According to r²SCAN, T2-MgAl2C2 in P-3m1 has a volume per atom of 11 Å^3/atom. Experiment gives MgAl2C2 (P-3m1) a volume of 11.49 Å³/atom (298 K, diffraction).
According to r²SCAN, B11 TiAg has a volume per atom of 17 Å^3/atom. Experimentally, TiAg (P4/mmm) has a volume of 17.17 Å³/atom (diffraction).